{"compound": "MnCo2ZnF8", "space_group": "Pm", "method": "PBE+U", "remark": "doubtful: it includes the strain energy of another functional's geometry", "mixing energy relative to Co3ZnF8 and Mn3ZnF8 in the P2/m structure [meV atom⁻¹]": 172.8}
{"compound": "WSTe", "space_group": "Pm, monoclinic", "method": "vdW-DF-cx", "density of states N(E) averaged over approximately E_F ± 0.4 eV [states/eV per atom]": 0.302}
{"compound": "chalcopyrite BeSnP2", "method": "HSE06@PBE", "calculated electronic band gap [eV]": 1.53}
{"compound": "Sn2Ge3Si3", "space_group": "P3m1", "system": "As substituting for Si (next to 1 Ge and 3 Si), 8.33% As", "method": "DFT-PBEsol", "remark": "doubtful", "M_tot per cell [Bohr magnetons]": 0.214, "maximum site-projected spin moment [Bohr magnetons]": 0.013}
{"compound": "CoNiGeSi(100) surface", "space_group": "P2_1, monoclinic", "system": "d_slab = 4.5 Å", "method": "PET-OMat-S (machine-learned potential)", "specific surface energy [J/m2]": 1.26}
{"compound": "Sc2Al3GaN6", "space_group": "Cm, monoclinic", "method": "DFT-PBEsol", "cell volume per atom [Å^3/atom]": 9.5}
{"compound": "CdGeN2(11-20) surface", "space_group": "P3m1, trigonal", "system": "d_slab = 4.9 Å", "method": "DFT-PBEsol", "average nearest-neighbor distance ⟨d_NN⟩ [Å]": 1.896, "slab thickness d between the centres of the outermost atoms [Å]": 3.773, "minimum atomic pair distance r_min [Å]": 1.744}
{"compound": "Al3N2As", "space_group": "Imm2, orthorhombic", "system": "neutral antisite As on the Al sublattice (4-fold site), supercell size: 30 atoms", "method": "PBE+D3", "density of states N(E) averaged over approximately E_F ± 0.4 eV [states/eV per atom]": 0.111}
{"compound": "SnSeS", "space_group": "P1, triclinic", "system": "sheet, 1L", "method": "HSE06@PBE", "calculated E_g (direct) [eV]": 2.122}
{"compound": "Ti2HfCN2", "space_group": "P-3m1, trigonal", "system": "neutral C vacancy defect, 24-atom simulation cell, with respect to the elemental phases", "method": "PET-OMat-S (machine-learned potential)", "energy of formation [eV]": 1.40}
{"compound": "PbSn3O8", "space_group": "Cmmm", "method": "B3LYP", "calculated largest gap near E_F [eV]": 1.646, "calculated HOMO-LUMO gap [eV]": 1.646}
{"compound": "ordered ZrS1.5Te0.125Se0.375", "system": "sheet", "method": "DFT-PBEsol", "effective mass of electrons [m_e]": 0.41}
{"compound": "In2CS(11-20) surface", "space_group": "R3m, rhombohedral", "system": "d_slab = 7.6 Å", "method": "DFT-PBEsol", "CBM depth below vacuum [eV]": 4.38}
{"compound": "ordered CdSe0.8Te0.2", "space_group": "I-4m2, tetragonal", "method": "DFT-PBE", "elastic constant C13 [GPa]": 37.16, "elastic constant C33 [GPa]": 53.54, "elastic constant C44 [GPa]": 20.21}
{"compound": "AgAl3(110) surface", "space_group": "P2/c, monoclinic", "system": "d_slab = 14.3 Å", "method": "DFT-PBE", "E_vac − E_F [eV]": 4.21}
{"compound": "YBi2O4Cl", "space_group": "P4/mmm, tetragonal", "system": "substitutional Cd on the Bi site, 25% Cd substitution", "experiment": "undoped YBi2O4Cl (P4/mmm): band gap 2.5 eV (powder, diffuse reflectance)", "method": "DFT-r2SCAN", "calculated largest gap near E_F [eV]": 1.784, "calculated HOMO-LUMO gap [eV]": 0.000}